Simulation summary

formula; symmetry; system; method; remark; result; lab value
Co2Pt2GeSi3; Pm; -; GGA-PBEsol; -; energy of formation -0.64 eV/atom; -
GaIn2P3; Imm2, orthorhombic; -; MACE-MPA-0 (machine-learned potential); -; lowest optical phonon at the zone centre (negative if imaginary) 73.99 cm⁻¹; -
Mo6SbSe8; R-3, rhombohedral; -; GGA-PBEsol; -; volume 20.0 Å³/atom; -
S8Sn2TiZr; -; 2D sheet; GGA-PBEsol; -; calculated band gap 0.81 eV; -
FeMnRh2; P4/mmm, tetragonal; -; PW91; -; energy of formation -0.17 eV/atom; -
Ag3In3SbSn; Pm, monoclinic; +2.4% equibiaxial strain in (010), other strain components zero; r²SCAN+rVV10; -; density of states within about 0.2 eV of the Fermi level 0.367 states/eV per atom; -
ordered Zn0.5Cd0.5Te; P-4m2, tetragonal; external pressure of 3 GPa; r²SCAN; -; volume 30.0 Å³/atom; -
KO3Sb; R-3, rhombohedral; -; LAK; -; mean electron mass 0.43 m_e; -
C2TaV; P-6, hexagonal; -; MACE-MPA-0 (machine-learned potential); without LO-TO splitting; top optical phonon 702 cm-1; -
ordered Mo0.5W0.5O3; P4mm, tetragonal; -1.2% equibiaxial strain in (110); WC; -; volume 13.6 Å³/atom; -
GeSe8SiSn2; -; 2D sheet, strained +1.2% along both in-plane axes; PW91; -; calculated smallest direct gap 0.378 eV; -
MoSe7TeW3; Cm, monoclinic; -; GGA-PBE; doubtful: it includes the strain energy of another functional's geometry; energy of formation -0.51 eV/atom; -
Cd2S3Sn2Te; Pmmm, orthorhombic; external pressure of 3 GPa; WC; -; volume 22.8 Å³/atom; -
FeCoPtNi; Pmm2; -; GGA-PBEsol; -; "lattice constant a 2.611 Å; lattice constant b 3.506 Å; lattice constant c 5.216 Å; density 12.82 g/cm³; mean distance to the nearest neighbour 2.499 Å"; -
ZnO; F-43m; -; PBEsol+D3; -; "shear modulus (Hill average) 34.06 GPa; Young's modulus (Hill average) 94.75 GPa; elastic constant C11 164.3 GPa; elastic constant C12 135.0 GPa; elastic constant C44 59.26 GPa"; "ZnO (P63mc): Young's modulus = 125 GPa (ceramic, approximate, extrapolated to zero porosity, ultrasonic velocity); ZnO (zincite, P63mc): shear modulus = 46.3 GPa (298 K, isotropic average, constant electric field)"
NdO9Sr3V2; P63/mmc, hexagonal; -; PBE+U; -; energy of formation -3.01 eV/atom; -
Ge3N4; I-43d, cubic; -; GGA-PBEsol; -; volume 11.3 Å³/atom; -
O5Ta2; Pmmn, orthorhombic; -; GGA-PBEsol; -; volume 13.8 Å³/atom; O5Ta2 (Pmmm): volume = 12.73 Å³/atom (diffraction)
rock salt CsH; Fm-3m, cubic; -; GGA-PBEsol; without LO-TO splitting; top optical phonon 402 cm-1; -
Ni3PtSi4; Pm, monoclinic; +2.4% equibiaxial strain in (010), other strain components zero; GGA-PBE; doubtful; energy relative to the unstrained cell 15.86 meV/atom; -
B6Nb3Ni20; Fm-3m, cubic; -; GGA-PBE; -; net moment 0.00 μB/atom; -
HfKLaNbO6; F-43m, cubic; -; GGA-PBEsol; -; "lattice constant a 8.094 Å; density 6.833 g/cm³; mean distance to the nearest neighbour 2.174 Å; shortest distance from Hf to its first shell of neighbours 2.051 Å; longest distance from Hf to its first shell of neighbours 2.051 Å"; -
Be3Mg3S8Zn2; C2/m, monoclinic; -; GGA-PBE; -; energy of formation -0.84 eV/atom; -
Fe3Gd2Ru3Si4; P2/m, monoclinic; -; GGA-PBEsol; doubtful; mean distance from the Gd site to its 20 nearest neighbours 3.214 Å; -